| crystal | space group | case | theory | remark | result | measured |
|---|---|---|---|---|---|---|
| WPb2ZnO5 | P3m1, trigonal | - | DFT-LDA | - | calculated E_g 0.00 eV | - |
| GeSSe | - | sheet, -0.8% biaxial strain in its plane | hybrid DFT (HSE06) | doubtful: the step to a band edge, which was taken from another method's bands, may not hold here | calculated E_g 0.61 eV | - |
| CuNaI2O6 | Pc, monoclinic | - | MACE-MPA-0 (machine-learned potential) | - | arithmetic mean of the Voigt and Reuss shear moduli 9.80 GPa; Young's modulus E in the Hill approximation 25.10 GPa; Poisson's ratio (Hill) 0.280; speed of sound (longitudinal, polycrystalline) 2.909 km/s; polycrystalline transverse sound velocity 1.608 km/s; Debye temperature from elastic constants 199.5 K | - |
| CsAsI4 | Cmmm, orthorhombic | with the lattice vectors of CsScI4 | DFT (r2SCAN) | - | mean NN distance 3.023 Å; avg. NN distance at the As site (6 neighbors) 2.907 Å | - |
| lead metaniobate | R3, rhombohedral | under biaxial strain of +1% in the (0001) plane | DFT (PBE) | - | hole eff. mass (directional harmonic avg.) 2.500 m_0; energy difference ΔE with respect to the unstrained lattice 1.432 meV atom⁻¹; direction-averaged in-plane stress σ_ip (positive for tension) 1.784 GPa | - |
| SnIn2Ag | Cmmm, orthorhombic | - | revTPSS | doubtful: it includes the strain energy of another functional's geometry | E_f 0.05 eV/atom | - |
| V2SiN | P4/mmm, tetragonal | - | PET-OMat-S (machine-learned potential) | not the ground state; without LO-TO splitting | highest phonon wavenumber at q = 0 (without LO–TO splitting) 541 1/cm | - |
| SnS2 | - | sheet | DFT-LDA | without LO-TO splitting | highest phonon wavenumber at q = 0 (without LO–TO splitting) 361 1/cm | - |
| AlInN2 | R3m, rhombohedral | - | DFT (PBEsol) | - | average electron effective mass 0.13 m_0 | - |
| CuPO2H2 | C2/m | - | PBE+D4 | - | average electron effective mass 0.97 m_0 | - |
| CrVO3 | R32 | -2% biaxial strain in the (0001) plane | DFT (PBE) | - | volume per atom 9.7 Å3/atom | - |
| Ti2CaBaO6 | Amm2, orthorhombic | under biaxial strain of +2% in the (001) plane | DFT (PBE) | - | unit-cell edge length a 8.000 Å; unit cell dimension b 5.746 Å; lattice constant c 5.647 Å; density ρ 4.723 g cm⁻³; mean NN distance 2.031 Å; distance from barium to the closest atom in its first coordination shell 2.743 Å | - |
| HgCdSeTe | P3m1, trigonal | -0.5% strain applied along the [0001] axis | DFT (PBEsol) | - | volume per atom 31.4 Å3/atom | - |
| gallium nitride | - | isolated sheet | DFT (r2SCAN) | doubtful; without LO-TO splitting | highest phonon wavenumber at q = 0 (without LO–TO splitting) 796 1/cm | - |
| hafnium oxide | - | isolated sheet | PBEsol+SOC | - | average electron effective mass 1.03 m_0 | - |
| AlNiCoMn | P4mm, tetragonal | - | DFT (PBEsol) | - | net magnetic moment μ 1.14 Bohr magnetons per atom | AlNiCoMn (alloy, Pm-3m): saturation moment per atom 1.175 μB (5 K, magnetisation isotherm to 50 kOe) |
| SiGe | I-4m2, tetragonal | +2% strain applied along the [110] axis | DFT (r2SCAN) | without LO-TO splitting | highest phonon wavenumber at q = 0 (without LO–TO splitting) 473 1/cm | Si0.5Ge0.5 (diamond-type random alloy, Fd-3m): highest zone-centre phonon 490 cm⁻¹ (film, 300 K, Raman scattering) |
| CoFe | Pm-3m | - | DFT (PBEsol) | - | DOS within ~0.2 eV of E_F 0.753 states/eV per atom; spin polarization P close to the Fermi level -64.69 %; largest atomic spin magnetic moment 2.682 Bohr magnetons; total energy with respect to the I41/amd structure -94.18 meV atom⁻¹ | ordered moment 2.9 μB (for Fe) |
| Ir2NiAgAl8 | C222 | - | MACE-MPA-0 (machine-learned potential) | - | E_f -0.44 eV/atom | - |
| lead scandium niobate | P4/mmm, tetragonal | with the lattice vectors of Ba2ScNbO6 | DFT (PBE) | doubtful | average electron effective mass 0.46 m_0 | - |
| Al2LuLaO6 | R3, rhombohedral | under biaxial strain of +1% in the (0001) plane | LAK | doubtful | average electron effective mass 3.30 m_0 | - |
| AlGa2InSe6 | R3, rhombohedral | -2% strain applied along the [0001] axis | optB88-vdW | doubtful: the k-mesh, or the interpolation on it, may be too coarse | DOS within ~0.2 eV of E_F 0.023 states/eV per atom | - |
| rhombohedral double perovskite TaBiBa2O6 | - | biaxially strained by +1.6% in the (0001) plane, cell otherwise fixed | B3LYP+D3(BJ)-ATM | - | calculated E_g 4.07 eV | TaBiBa2O6 (R-3): band gap 3.2 eV (film, 40 nm, optical absorption) |
| NiAs-type magnesium telluride | - | - | DFT (PBEsol) | - | density ρ 4.894 g cm⁻³; mean NN distance 2.954 Å; unit-cell edge length a 4.181 Å; lattice constant c 6.811 Å; closest interatomic contact involving magnesium 2.954 Å | MgTe (wurtzite, P63mc): density 3.85 g/cm³ |